Crystal, Space group, Case, Functional, Remark, Result, experiment
orthorhombic TiFePb, Cmcm, -, PBEsol, -, density of states N(E) averaged over approximately EF ± 0.4 eV 1.108 states/eV per atom; largest atomic spin magnetic moment 1.448 μ_B, -
orthorhombic SrNiPdGeSi, Pma2, -, r2SCAN, -, calculated band gap 0.0 eV, -
trigonal Cs2CeBr6, P-3m1, -, HSE06, -, formation enthalpy -2.0 eV atom⁻¹, -
CuAu-ordered CuInS2, -, uniaxial strain ε = -1% along [110], r2SCAN0, -, calculated min. direct gap 2.128 eV; median optical transition energy E_med 7.130 eV, "unstrained CuInS2 (chalcopyrite, I-42d): band gap 1.55 eV (single crystal, 4.2 K, photoluminescence)"
hexagonal Mn3Sn, P63/mmc, at a pressure of 2 GPa, LDA, -, density of states N(E) averaged over approximately EF ± 0.2 eV 1.498 states/eV per atom; spin polarisation near the Fermi level 59.63 %; largest atomic spin magnetic moment 1.383 μ_B, "Mn3Sn (P63/mmc) at ambient pressure: ordered moment 3 μB (for Mn, by neutron diffraction)"
orthorhombic Pt3Ni7, Amm2, -, PBEsol, -, magnetic moment 0.6 μB per atom, -
tetragonal SrMnSb, P4/nmm, at a pressure of 4.5 GPa, HSE06, -, compression modulus 63 GPa, -
trigonal CdMg5Te6, P3m1, -, PET-OMat-S (machine-learned potential), -, isotropic shear modulus μ (Hill approximation) 9.30 GPa; Young's modulus E in the Hill approximation 25.42 GPa; elastic stiffness c11 47.38 GPa; elastic stiffness c12 25.15 GPa; elastic stiffness c13 21.97 GPa; elastic stiffness c33 51.38 GPa, -
tetragonal USbS, I4/mmm, -, MACE-MPA-0 (machine-learned potential), -, formation enthalpy -0.9 eV atom⁻¹, -
tetragonal Ti8CoPd3, P4/mmm, -, MACE-MPA-0 (machine-learned potential), -, isotropic shear modulus μ (Hill approximation) 51.79 GPa; Young's modulus E in the Hill approximation 140.3 GPa; elastic stiffness c11 226.1 GPa; elastic stiffness c12 112.2 GPa; elastic stiffness c13 143.2 GPa; elastic stiffness c33 198.4 GPa, -
N, C2/m, at 1.5 GPa, HSE06+D3, doubtful, orientationally averaged effective hole mass (harmonic average) 3.935 m_e, -
monoclinic Pb3CdBi, P21/m, -, HSE06, -, Debye temperature derived from elastic moduli 92.55 K, -
trigonal HfTiVS6, P3m1, -, vdW-DF-C09, -, largest atomic spin magnetic moment 1.073 μ_B, -
A15 Nb3Si, Pm-3n, +0.8% uniaxial strain along [001], HSE06, -, calculated band gap 0.0 eV, "unstrained Nb3Si (A15, Pm-3n): band gap 0 eV (a metal, no gap)"
orthorhombic Mn2Au5Si, Pbam, -, PBEsol+DMFT, -, largest local d moment surviving at long times in the paramagnet 3.868 μ_B; largest instantaneous d-shell moment m_inst 3.944 μ_B, -
tetragonal MgSn2Zn3O6, P4mm, -, PBEsol+D3(BJ), doubtful: the gap is so narrow that the bands may be inverted, CBM effective mass 0.29 m_e, -
Heusler FeCo2Ga, -, +1.6% (001) biaxial strain, PBEsol, -, density of states N(E) averaged over approximately EF ± 0.2 eV 0.300 states/eV per atom; mean carrier speed at the Fermi energy 5.677 10⁵ m/s; spin polarisation near the Fermi level 45.68 %; largest atomic spin magnetic moment 2.731 μ_B; energy difference ΔE with respect to the unstrained lattice 4.000 meV atom⁻¹; average in-plane stress (tensile positive) 3.781 GPa, -
monoclinic Pd5Ag, C2/m, "+2% equibiaxial strain in (001), other strain components zero", HISS, -, calculated band gap 0.0 eV, -
orthorhombic Mg2ZnAl, Amm2, -, LDA, -, mean atomic volume 18 Å³/atom, -
Zr3TiO8, Cmmm, -, PBEsol, -, isotropic shear modulus μ (Hill approximation) 98.61 GPa; Young's modulus E in the Hill approximation 256.5 GPa; ν (Hill average) 0.300; longitudinal wave velocity of the polycrystalline aggregate 8.191 km s⁻¹; transverse acoustic velocity vT in polycrystalline form 4.374 km s⁻¹, -
tetragonal Cs3TeO4F, I4/mcm, -, r2SCAN, doubtful: two programs disagree under PBEsol, average nearest-neighbor distance at the 4-coordinate Te site 1.826 angstrom, -
CeAu2Sn2, I4/mmm, -, PET-OMat-S (machine-learned potential), doubtful: it relaxed to a cell whose proportions differ from the given one's by over 8%; without LO-TO splitting, ω_max(Γ) 191 cm⁻¹, -
orthorhombic Hf3TiPt6, Amm2, +1% (001) biaxial strain, r2SCAN, -, cell parameter a 4.891 angstrom; lattice constant b 4.893 angstrom; lattice parameter c 14.47 angstrom; theoretical density 16.82 g/cm³; mean nearest-neighbour (NN) spacing 2.726 angstrom; shortest Ti–X distance (X in the first shell) 2.690 angstrom, -
monoclinic CmS2, P21/m, uniaxial strain ε = +1.6% along [001], LDA, -, largest atomic spin magnetic moment 6.616 μ_B, -
cubic Co3Si, Pm-3m, treated as non-magnetic, MS1, -, mean atomic volume 10 Å³/atom, -
orthorhombic LaIrRhPt3, Imma, -, PBEsol, -, softest optical mode frequency at q = 0 (negative if unstable) 42.13 cm⁻¹, -
tetragonal Ti5Se4, I4/m, at a pressure of 2.5 GPa, HSE06, -, calculated band gap 0.0 eV, -
monoclinic Ta2Fe3Ni4, C2/m, -, PBEsol, -, density of states N(E) averaged over approximately EF ± 0.2 eV 1.003 states/eV per atom; spin polarisation near the Fermi level -39.11 %; largest atomic spin magnetic moment 2.017 μ_B, -
In3GaBi4, R-3m, -, r2SCAN, -, density of states N(E) averaged over approximately EF ± 0.2 eV 0.616 states/eV per atom, -
triclinic Sn4Cd4SeSTe6, P-1, -, PET-MAD-S 1.6 (machine-learned potential), -, softest optical mode frequency at q = 0 (negative if unstable) -45.79 cm⁻¹, -
tetragonal AgIn6Sn, P4/mmm, -, PET-MAD-S 1.6 (machine-learned potential), doubtful: it relaxed to a cell whose proportions differ from the given one's by over 8%; without LO-TO splitting, ω_max(Γ) 123 cm⁻¹, -
NpTeO5, -, sheet, HSE06, -, CBM depth below vacuum 4.4 eV, -